Computed values

r²SCAN+U with independent particles and G0W0's gap, where absorption reaches 1 per μm gives spinel cobalt chromite (Fd3̄m) (using the r2SCAN+U-optimized structure) a calculated E_g^opt of 2.75 eV. In the lab, it shows a band gap of 2.5 eV (single crystal, 10 K, optical conductivity onset from reflectivity).
BEEF-vdW gives NaCl-type lithium hydride a sound velocity, longitudinal of 10.6 km/s, a shear sound velocity of 7.16 km/s and a Debye temperature θ_D of 1150 K. As measured, it has a longitudinal speed of sound of 10.15 km/s (polycrystal, 298 K, 7Li isotope, Voigt average of single-crystal constants, ultrasound), a transverse speed of sound of 6.7 km/s (polycrystal, 298 K, 7Li isotope, shock waves) and a Debye temperature of 953 K (0 to 300 K, calorimetric, 7LiH, average over temperature range).
BEEF-vdW gives chalcopyrite copper gallium sulfide a bulk elastic modulus of 69 GPa. When CuGaS2 (I-42d) is measured, the bulk modulus is 97 GPa.
r2SCAN meta-GGA gives K₄Nb₆O₁₇ (tetrapotassium hexaniobate) (Pna2₁) an enthalpy of formation of -2.8 eV per atom.
BLYP predicts that scheelite-type strontium molybdate has an ε_∞ of 3.46.
revTPSS predicts that K4Nb2S11 (Pca21) has a volume of 27 Å³/atom. In the lab, it shows a volume of 25.87 Å³/atom (293 K, diffraction).
rVV10 gives LaB₄ (lanthanum tetraboride) (P4/mbm) an a of 7.335 angstrom and a c-axis lattice parameter of 4.204 angstrom. When LaB4 (P4/mbm) is measured, a = 7.324, c = 4.181 Å.
r²SCAN+rVV10 gives α-lithium zinc phosphate a volume of 12 Å³/atom. Experimentally, it has a volume of 12.02 Å³/atom (diffraction).
r²SCAN+D3 predicts that tetragonal lead tungstate (remark: D3 may have made this false) has a bulk elastic modulus of 77 GPa. In the lab, it shows a bulk modulus of 66 GPa (powder, equation of state fitted to measured pressure-volume data).
HSEsol predicts that NiO (nickel oxide) (Fm3̄m) has an enthalpy of formation of -1.5 eV per atom. When NiO (Fm-3m) is measured, the formation enthalpy is -239.7 kJ/mol, or -1.242 eV/atom (298.15 K).
OFR2 predicts that 1T-platinum disulfide (remark: without LO-TO splitting) has a maximum zone-center phonon frequency (no LO-TO splitting) of 336 cm^-1. Experimentally, PtS2 (P-3m1) has a highest zone-centre phonon of 343 cm⁻¹ (film, Raman).
r²SCAN+U+rVV10 predicts that BiCu₃O₂(SeO₃)₂Cl (Pmmn) has a net magnetic moment μ of 0.2 Bohr magnetons per atom.
MS2 gives CsCl-type NiGa an a of 2.870 angstrom. When it is measured, a = 2.887 Å.
HSE06+D3 predicts that Ni₄B₃ (Pnma) has a volume of 8 Å³/atom. In experiments on Ni4B3 (Pnma), the volume is 8.36 Å³/atom (diffraction).
DFT (PBEsol) gives Ag₂MoI₄O₁₄ (C2/c) a calculated E_gap of 1.6 eV.
r²SCAN+D3 gives 1:2 ordered perovskite barium magnesium tantalate a calculated E_g^dir of 4.07 eV.
B3LYP gives 1T-zirconium disulfide (remark: it relaxed far from the starting structure; of the electrons alone, at long wavelengths) a RI of 2.13 and a birefringence Δn of 0.974. Experiment gives ZrS2 (P-3m1) a refractive index of 1.74 (along c).
r²SCANh gives AsI3 (R-3) an enthalpy of formation of -0.2 eV per atom. When AsI3 (R-3) is measured, the formation enthalpy is -58.2 kJ/mol, or -0.151 eV/atom (D0_5, trigonal, 298 K).
BLYP gives 1T-zirconium diselenide (remark: it relaxed far from the starting structure) an enthalpy of formation of -1.4 eV per atom.
r²SCAN+rVV10 gives Li2O (Fm-3m) a calculated E_gap of 5.7 eV. When it is measured, the band gap is 8.0 eV (single crystal).
DFT (PBE) gives LaNi₁₂B₆ (Cmc2₁) a sound velocity, longitudinal of 6.42 km/s, a shear sound velocity of 3.50 km/s and a Debye temperature θ_D of 531 K.
B3LYP predicts that Tl-2212 (Tl-2212) has an enthalpy of formation of -1.6 eV per atom.
r²SCAN with independent particles and HSE06's gap, at long wavelengths predicts that LiF (lithium fluoride) (Fm3̄m) (geometry optimized with r2SCAN) has a RI of 1.39 and a birefringence Δn of 0.000. In experiments on LiF (Fm-3m), the refractive index is 1.3943 (single crystal, at 589 nm).
r²SCAN0 gives orthorhombic praseodymium scandate (geometry optimized with r2SCAN) (remark: 4f levels left out) a calculated E_gap of 7.2 eV. As measured, it has a band gap of 4.74 eV.
MS2 predicts that tephroite (manganese orthosilicate) has an isotropic shear modulus of 47.6 GPa, an E (polycrystalline average) of 127 GPa, a Poisson coefficient ν in the isotropic approximation of 0.335, an elastic stiffness constant C11 of 158 GPa, an elastic stiffness constant C12 of 95.3 GPa and an elastic stiffness constant C13 of 88.6 GPa. In experiments on it, the shear modulus is 54.6 GPa (ultrasonic resonance) and the Poisson's ratio is 0.314 (olivine, single crystal, 298 K, Hill average of single-crystal constants, resonance).
B3LYP predicts that CdI2-type cobalt(II) bromide (remark: it relaxed far from the starting structure) has a volume of 39 Å³/atom.
r²SCAN+rVV10, corrected for spin-orbit coupling predicts that LiCa3OsO6 (R-3c) has a calculated E_gap of 1.2 eV.
r²SCAN+rVV10 predicts that GdRu2 (P63/mmc) has an a of 5.245 angstrom and a c-axis lattice parameter of 8.908 angstrom. Experimentally, it has a = 5.276, c = 8.904 Å (MgZn2 type (C14)).
HSE06 hybrid DFT predicts that orthorhombic SiP (Cmc21) has an a of 3.517 angstrom, a lattice parameter b of 20.468 angstrom and a c-axis lattice parameter of 15.502 angstrom. Experimentally, it has a = 3.526, b = 20.563, c = 13.666 Å (293 K, diffraction, on the paper's own axes).
PBE0 gives alpha-tungsten disilicide an a of 3.204 angstrom and a c-axis lattice parameter of 7.798 angstrom. When WSi2 (I4/mmm) is measured, a = 3.212, c = 7.88 Å (tetragonal).
AM05 gives orthorhombic copper monotelluride an enthalpy of formation of -0.1 eV per atom. As measured, it has a formation enthalpy of -0.122 eV per atom (give or take 0.016, at 298 K, from the electromotive force of cells).
HSEsol predicts that CsH₂PO₄ (cesium dihydrogen phosphate) (P2₁/m) has an isotropic shear modulus of 11.0 GPa, an E (polycrystalline average) of 28.7 GPa, a Poisson coefficient ν in the isotropic approximation of 0.307, an elastic stiffness constant C11 of 100 GPa, an elastic stiffness constant C12 of 10.5 GPa and an elastic stiffness constant C13 of 11.0 GPa.